Calculated properties

Ga4CdMgO8 (F-43m, cubic)
functional: MACE-MPA-0 (machine-learned potential)
remark: without LO-TO splitting
highest phonon wavenumber at q = 0 (without LO–TO splitting): 701 cm⁻¹

CaCuP (P63/mmc), -1% biaxial strain in the (0001) plane
functional: DFT-PBEsol
volume per atom: 18 Å^3/atom

Al3As2Sb (Imm2, orthorhombic)
functional: PET-OMat-S (machine-learned potential)
frequency of the lowest Γ-point optical mode (negative values denote imaginary frequencies): 75.06 cm⁻¹

Ag3Sb (P-6m2, hexagonal), +2% biaxial strain parallel to (0001)
functional: vdW-DF2
volume per atom: 24 Å^3/atom
experiment: unstrained Ag3Sb (Pmm2): volume 18.93 Å³/atom (diffraction)

TaNbBi2 (Cm)
functional: PET-OMat-S (machine-learned potential)
incompressibility: 110 GPa

Ta2NbTi2Si5 (R3m, rhombohedral)
functional: PET-OMAD-S (machine-learned potential)
polycrystalline shear modulus in the Voigt-Reuss-Hill approximation: 45.53 GPa
Hill Young's modulus E_H: 123.2 GPa
elastic constant C11: 205.9 GPa
elastic constant C12: 89.18 GPa
elastic constant C13: 128.8 GPa
elastic constant C33: 156.5 GPa

VMgSrO4 (I4mm, tetragonal)
functional: DFT-PBE
density: 4.413 g/cm^3
mean distance to the closest neighbouring atom: 1.970 Å
a-axis lattice constant: 3.752 Å
unit-cell edge length c: 12.13 Å
average nearest-neighbor distance at the 9-coordinate Mg site: 2.562 Å

In4S3Se3 (R32, rhombohedral), -3.6% biaxial strain parallel to (10-10)
functional: r²SCANh
remark: doubtful: the step to a band edge, which was taken from another method's bands, may not hold here
calculated direct band gap: 0.754 eV

MoSeS (P-6m2), -0.75% biaxial strain in the (0001) plane
functional: PBE+D3(BJ)
a-axis lattice constant: 3.187 Å
unit-cell edge length c: 24.89 Å
density: 6.278 g/cm^3
mean distance to the closest neighbouring atom: 2.449 Å
shortest Se–neighbor distance in the first coordination shell: 2.512 Å
distance from Se to its farthest first-shell neighbor: 2.519 Å

HfSn3F10 (Pmmm, orthorhombic), under 9 GPa
functional: DFT-PBE
a-axis lattice constant: 3.679 Å
lattice parameter b: 6.559 Å
unit-cell edge length c: 7.396 Å
density: 6.742 g/cm^3
mean distance to the closest neighbouring atom: 2.278 Å
shortest Hf–neighbor distance in the first coordination shell: 2.053 Å

AlNb4C3 MAX phase, uniaxial [1-100] strain of +1.5%, laterally clamped
functional: DFT-PBE
electronic density of states near the Fermi level (within about 0.4 eV): 0.288 states/eV per atom

Sn3S2Se4 (R3, rhombohedral)
functional: PBE+D3(BJ)
remark: doubtful
low-frequency dielectric constant: 20

Cr4AlCuS8 (F-43m, cubic)
functional: DFT-PBE
largest local magnetic moment (spin contribution): 2.898 μ_B
experiment: ordered moment 2.2 μB (for Cr, 2 K, powder neutron diffraction)

SnK4S4 (P-43m, cubic), -1.5% biaxial strain parallel to (001)
functional: PBEsol+D3(BJ)
electron effective mass m*: 0.46 m_0

PbGe7 (P3m1)
functional: optB86b-vdW
electronic density of states near the Fermi level (within about 0.2 eV): 0.142 states/eV per atom

KAgO (I4/mmm), +3% shear strain between [110] and [001]
functional: PET-MAD-S 1.6 (machine-learned potential)
ΔE vs. the undeformed cell: 0.567 meV per atom
shear stress τ: 0.278 GPa

RhRu (Pm-3m, cubic)
functional: SevenNet-0 (machine-learned potential)
structural energy difference relative to the P2/m form: 87.37 meV per atom

AlGaS3 (Cc, monoclinic)
functional: PET-OMat-S (machine-learned potential)
volume per atom: 23 Å^3/atom

W4Ta (C2/m, monoclinic)
functional: EAM (force field)
polycrystalline shear modulus in the Voigt-Reuss-Hill approximation: 135.8 GPa
Hill Young's modulus E_H: 351.4 GPa
ν_VRH: 0.294
isotropic aggregate V_P: 4.976 km/s
shear sound speed (polycrystalline): 2.689 km/s
Θ_D (elastic): 353.1 K
experiment: Ta0.20W0.80 (alloy, A2 (bcc), Im-3m): Debye temperature 354 K (calorimetric, low-temperature limit); Ta0.2W0.8 (alloy, Im-3m): Young's modulus 321 GPa (polycrystal, powder metallurgy, read from smoothed curve)

BiSb3Te6, sheet, isotropic in-plane strain of +1.5%
functional: LAK
electron affinity (EA): 4.2 eV

PtNiGeSi (Pmc21), +2.25% shear strain between [001] and [100]
functional: MACE-MPA-0 (machine-learned potential)
ΔE vs. the undeformed cell: 1.779 meV per atom
shear stress τ: 1.745 GPa

InScAl2N4 (P2/m, monoclinic)
functional: DFT (LDA)
E_f: -1.3 eV atom⁻¹

PtSTe (P3m1, trigonal)
functional: rev-vdW-DF2
volume per atom: 22 Å^3/atom

Bi2LuO4Br (P4/mmm, tetragonal)
functional: MACE-MPA-0 (machine-learned potential)
volume per atom: 17 Å^3/atom
experiment: volume 16.82 Å³/atom (diffraction)

4H diamond (C) (P63/mmc)
functional: DFT-PBEsol
remark: without LO-TO splitting
highest phonon wavenumber at q = 0 (without LO–TO splitting): 1317 cm⁻¹
experiment: C (diamond, Fd-3m): highest zone-centre phonon 1332.3 cm⁻¹ (Raman)

Mn2CsP2 (I4/mmm, tetragonal), AFM, alternating (001) planes
functional: DFT-PBEsol
a-axis lattice constant: 3.751 Å
unit-cell edge length c: 14.48 Å
density: 4.965 g/cm^3
mean distance to the closest neighbouring atom: 2.511 Å
experiment: Mn2CsP2 (I4/mmm): a = 4.095, c = 14.204 Å (298 K, X-ray powder diffraction)

ZrSn3S8 (R-3m), -3% uniaxial strain along [0001], other dimensions held
functional: DFT-PBE
electron effective mass m*: 0.45 m_0

ZrO2 (P42/nmc), +2% uniaxial strain along [100], other dimensions held
functional: HSE06@PBE
calculated band gap: 5.9 eV
experiment: unstrained ZrO2 (tetragonal, P42/nmc): band gap 5.8 eV

Pb2TeS (P4/mmm, tetragonal), shear strain of +5.4% between the [110] and [001] directions
functional: PET-OMAD-S (machine-learned potential)
ΔE vs. the undeformed cell: 2.801 meV per atom
shear stress τ: 0.578 GPa

PtBaP (P213, cubic), -3% uniaxial strain parallel to [111]
functional: DFT-PBEsol
volume per atom: 23 Å^3/atom

L10 ZnPt, -3.6% biaxial strain parallel to (001)
functional: MS2
electronic density of states near the Fermi level (within about 0.2 eV): 0.255 states/eV per atom
average Fermi velocity: 11.10 10⁵ m/s

Ag2H2PCl (Amm2), at 6 GPa
functional: DFT (LDA)
electronic density of states near the Fermi level (within about 0.2 eV): 0.067 states/eV per atom